Simulation summary

Compound; Symmetry; measured; Theory; Remark; Formation energy [eV/atom]
MoGeSi; Pmn2_1; -; MACE-MPA-0 (machine-learned potential); -; -0.3
GeSeS; Ima2; -; LDA; doubtful: it includes the strain energy of another functional's geometry; -0.2
Sc4AlInN6; C2/m; -; SevenNet-0 (machine-learned potential); -; -1.4
ordered Ge0.5Sn0.5O2; Cmmm; -; PBE; -; -1.6
ordered Mg0.2Zn0.8S0.8Se0.2; R3m; -; r2SCAN; -; -1.1
wurtzite gallium(III) phosphide; -; GaP (sphalerite, F-43m): formation enthalpy -24.8 kcal/mol, or -0.538 eV/atom (298 K, from cell with red phosphorus, emf); MS2; doubtful: it includes the strain energy of another functional's geometry; -0.4
MgCdTe2; I-42d; -; r2SCAN; doubtful: it includes the strain energy of another functional's geometry; -0.8
tantalum vanadium carbide TaVC2; P4/mmm; -; rVV10; doubtful: it includes the strain energy of another functional's geometry; -0.4
anti-CdCl2-type caesium oxide; -; formation enthalpy -345.9 kJ/mol (298 K, thermochemical tables); r²SCAN+D4; doubtful: it includes the strain energy of another functional's geometry; -1.2
SnSi5Ge6; P-4m2; -; MACE-MPA-0 (machine-learned potential); -; 0.1
SrPbSiGeO6; Pmmm; -; MACE-MPA-0 (machine-learned potential); -; -2.1
WMoTe4; Pmn21; -; PBE+D3(BJ); -; -0.2
TaNbCN; R3m; -; optB88-vdW; doubtful: it includes the strain energy of another functional's geometry; -1.0
D019 Mg3Sn; -; -; PBEsol; -; -0.1
TaNbW2O8; Cmm2; -; r2SCAN; -; -2.4
rock-salt ScP; Fm-3m; formation enthalpy -343 kJ/mol, or -1.78 eV/atom (298 K, Knudsen effusion at 1767-2209 K); PBEsol; doubtful: it includes the strain energy of another functional's geometry; -1.5